Calculated properties

ordered Hf$_{0.5}$Ti$_{0.5}$O$_{2}$ (P-42$_{1}$m), Li$_{i}^{×}$, 24-atom cell by DFT-PBEsol -> displacement d$_{max}$ of the most displaced host atom 0.123 Å
beta-GeTe, (1 0 0)-oriented surface, 18.0 Å film by DFT-PBEsol -> calculated bandgap energy 0.49 eV [observed: bulk GeTe (amorphous): optical gap 0.7 eV (amorphous)]
GeSe$_{2}$ (I-42d), (1 1 0)-oriented surface, 8.6 Å film by HSE06@PBE -> ionization energy 6.78 eV
ordered K$_{0.8}$Na$_{0.2}$Cl (R-3m), (11-20)-oriented surface, 8.8 Å film by DFT-PBE -> mean NN distance 2.976 Å, slab thickness d between the centres of the outermost atoms 6.747 Å, closest atom–atom distance 2.700 Å
NbW (Cmmm), (0 1 0)-oriented surface, 4.6 Å film by DFT-PBE -> WF 4.54 eV
TiSi (Cmmm), (1 0 0)-oriented surface, 3.6 Å film by DFT-PBEsol -> near-Fermi-level density of states (DOS, window half-width ≈ 0.2 eV) 1.274 states/eV per atom
rocksalt WC by DFT-PBEsol -> volume 10.3 Å³ per atom [observed: WC (P-6m2): volume 10.38 Å³/atom (300 K, diffraction)]
WTi$_{3}$Se$_{5}$Te$_{3}$ (P3m1) by DFT-PBE -> calculated bandgap energy 0.00 eV
GeZrO$_{4}$ (Cmmm), (0 1 0)-oriented surface, 6.7 Å film by rigid-ion Morse (force field) -> surface energy σ 2.03 J/m2
CsAlS$_{2}$ (C2/c) by DFT-PBEsol -> CBM effective mass 0.32 mₑ
cubic ScN by DFT (r2SCAN) -> highest phonon frequency at q = 0 for the cell used in the calculation 550.1 cm-1
HfSeTe, Nb$_{Hf}$ in a sheet, 8.33% Nb by DFT-PBE -> near-Fermi-level density of states (DOS, window half-width ≈ 0.4 eV) 0.278 states/eV per atom